Simulation summary

## La3RuPb in No. 62, pH: 7
a Pourbaix diagram (r2SCAN, with tabulated energies of ions and oxides) results
Gibbs free energy relative to the stable Pourbaix phases at 0 V and pH 7: 3.14 eV/atom
proportion of atoms other than O and H forming aqueous or gaseous species at 0 V and pH 7: 60 %
Pilling–Bedworth ratio for the O-containing solids formed at pH 7 and 0 V: 0.0

## Pb3CdZn2O6(OH)6 in No. 14, pH: 7
a Pourbaix diagram (r2SCAN+rVV10, with tabulated energies of ions and oxides) results
Gibbs free energy relative to the stable Pourbaix phases at 0 V and pH 7: 0.33 eV/atom
proportion of atoms other than O and H forming aqueous or gaseous species at 0 V and pH 7: 50 %
Pilling–Bedworth ratio for the O-containing solids formed at pH 7 and 0 V: 0.0